Q: What does r2SCAN-L give for rhombohedral NiS?
A: The cell length a is 9.571 Å and the unit-cell edge length c is 3.147 Å.
In experiments on NiS (R3m), a = 9.616, c = 3.152 Å (millerite).

Q: What does LAK give for CsCu2I3 (Cmcm, no. 63)?
A: The cell length a is 10.357 Å, the lattice parameter b is 13.421 Å and the unit-cell edge length c is 6.344 Å.
Measurements on it find a = 10.505, b = 13.147, c = 6.072 Å (diffraction, on the paper's own axes).

Q: What does r2SCAN+D4 give for B2 CsCl?
A: The formation energy per atom is -2.29 eV/atom.
Experimentally, it has a formation enthalpy of -443.1 kJ/mol (298.15 K, evaluated thermochemical data).

Q: What does DD-r2SCANH with spin-orbit coupling give for alpha-Rh2O3 (r²SCAN-relaxed geometry)?
A: The calculated E_g^dir is 1.88 eV.
Experimentally, Rh2O3 (III, Pbca) has a band gap of 1.2 eV.

Task: estimate the BEEF-vdW result for KGaSnSe4 (I222, no. 23).
Answer: cell length a 6.574 Å, lattice parameter b 8.530 Å and unit-cell edge length c 8.521 Å

Task: estimate the HISS result for Tl2S (R3, no. 146) (based on the r²SCAN-rVV10 crystal structure).
Answer: calculated E_g^dir 1.62 eV
In experiments on Tl2S (R3), the band gap is 1.12 eV (anti-CdI2-type superstructure, optical absorption).

Task: estimate the PBEsol result for alpha-NbO2.
Answer: formation energy per atom -2.61 eV/atom
In the lab, it shows a formation enthalpy of -795 kJ/mol (298 K).

Q: What does RPBE give for B1 ZrC?
A: The cell length a is 4.733 Å.
Measurements on ZrC (Fm-3m) find a = 4.702 Å (powder, Debye-Scherrer X-ray diffraction).

Q: What does PBE+D3 give for CaCu5-type LaNi5?
A: The net magnetization is 0.23 μB/atom.

Q: What does r2SCAN+U, with Dy³⁺ and U = 5 eV give for CsDyZnTe3 (Cmcm, no. 63) (based on the r²SCAN-rVV10 crystal structure)?
A: The calculated band gap is 1.56 eV.
In the lab, it shows a band gap of 2.12 eV (approximate value).

Task: estimate the PBE+D3 result for Tl2O (R-3m, no. 166).
Answer: cell length a 3.568 Å and unit-cell edge length c 37.841 Å
In the lab, it shows a = 3.516, c = 37.84 Å (anti-CdI2 polytype, rhombohedral).

Q: What does vdW-DF3-opt2 give for α-SnS (Pnma, no. 62)?
A: The calculated band gap is 0.79 eV.
As measured, it has a band gap of 1.1 eV (orthorhombic, approximate).